Simulation summary

CdCo2Lu3 (No. 123)
functional: DFT-r2SCAN
volume: 20 Å³ per atom

Ga2Mg6Ca (No. 12)
functional: DFT-r2SCAN
volume: 24 Å³ per atom

CdSe (No. 225)
functional: DFT-r2SCAN
volume: 23 Å³ per atom
expt.: CdSe (P63mc): volume 28.05 Å³/atom (diffraction)

cubic perovskite SrSiO3
functional: DFT-r2SCAN
volume: 10 Å³ per atom
expt.: SrSiO3 (C2/c): volume 14.87 Å³/atom (293 K, diffraction)

MoZrO5 (No. 15)
functional: DFT-r2SCAN
volume: 16 Å³ per atom

In2SnSe4 (Fddd)
functional: r2SCAN+rVV10
volume: 28 Å³ per atom

C54 TiGe2 (No. 70)
functional: DFT-r2SCAN
volume: 16 Å³ per atom
expt.: volume 15.97 Å³/atom (diffraction)

Al4CoY2Ge2 (No. 139)
functional: DFT-r2SCAN
volume: 18 Å³ per atom

ordered Sr0.75Ca0.25O (No. 65)
functional: DFT-r2SCAN
volume: 16 Å³ per atom

Al2Ge2O7 (No. 14)
functional: r2SCAN+rVV10
volume: 11 Å³ per atom
expt.: Al2Ge2O7 (C2/c): volume 11.39 Å³/atom (diffraction)

Sc7PI12 (R-3)
functional: r2SCAN+rVV10
volume: 32 Å³ per atom

BaZn2As2O8 (No. 14)
functional: r2SCAN+rVV10
volume: 13 Å³ per atom